compound, symmetry, case, theory, remark, calculated band gap [eV], measured
Zn24PaV15O64, "Cm, No. 8", -, r2SCAN, -, 2.96, -
Ag2CdGeS4, "Pmn2_1, No. 31", -, HSE06, -, 1.77, Ag2CdGeS4 (orthorhombic): band gap 2.32 eV
AgZnGaSe3, "Cm, No. 8", -, HSE06, -, 1.14, -
CdZnSn2As4, I-4, -, HSE06, -, 0.51, -
PbHf2O5, Pmmn, -, r2SCAN, -, 2.31, -
Nd3S2Br5, "Pnma, No. 62", -, HSE06, 4f levels left out, 3.90, -
MgCdBr4, "C2/m, No. 12", -, HSE06, -, 4.49, -
Tm2Ni2Pb, "Cmmm, No. 65", -, r2SCAN, 4f levels left out, 0.00, -
Hf3InN, "Cmcm, No. 63", -, r2SCANh, -, 0.00, -
Ca2ZnN2, "I4/mmm, No. 139", -, HSE06, -, 1.67, "band gap 1.6 eV (crystalline Ca2ZnN2, powder)"
In24PaV7O56, "Fmm2, No. 42", -, r2SCAN, -, 1.89, -
PbS2, "I4/mcm, No. 140", -, r2SCAN, without spin-orbit coupling, 0.29, -
Sc8OsPt2, "C2/m, No. 12", -, HSE06, -, 0.00, -
ZnInAsSe, "Pca2_1, No. 29", -, r2SCAN, -, 0.91, -
LuBi3Cu4W8O32, "P-1, No. 2", -, HSE06, -, 2.54, -
KCuO2, Cmcm, -, HSE06, -, 2.97, -
ZnBe2Se3, "Cc, No. 9", -, DD-r2SCANH with spin-orbit coupling, -, 3.91, -
CaMg23Zn8S32, "P-42m, No. 111", -, r2SCANh, -, 4.16, -
Ba2Zn2(PO4)2(SeO3), P21/c, -, HSE06, -, 6.28, -
YInSe2, "R-3m, No. 166", -, HSE06 with spin-orbit coupling, -, 1.15, -
double perovskite Sr2LaBiO6, -, -, HSE06 with spin-orbit coupling, -, 3.49, -
Sr2HgSe3, "Cc, No. 9", -, DD-r2SCANH with spin-orbit coupling, -, 1.97, -
Zn24V15O60(AsO4), Cm, -, HSE06, -, 4.33, -
V72CrGe23N24, Fmm2, -, r2SCAN, -, 0.00, -
BaGeTeO6, "P312, No. 149", start: r²SCAN, GW (G₀W₀@r2SCAN), -, 6.11, -
Ag(SO2)(AsF6), "P2_1/c, No. 14", -, DD-r2SCANH with spin-orbit coupling, -, 7.04, -
CuAl7Ru8O32, "P-1, No. 2", -, HSE06, -, 1.20, -
MgAl2Se4, "R-3m, No. 166", -, G0W0 with spin-orbit coupling, -, 2.90, -
Ba2TmGaSe5, Cmc21, -, HSE06, 4f levels left out, 1.95, -
ZnAl2GeN4, "I-42m, No. 121", -, HSE06, -, 4.27, -
calcite-type GaBO3, -, -, HSE06, -, 6.21, -
Zr3N2, "R-3c, No. 167", -, PBEsol, -, 0.00, -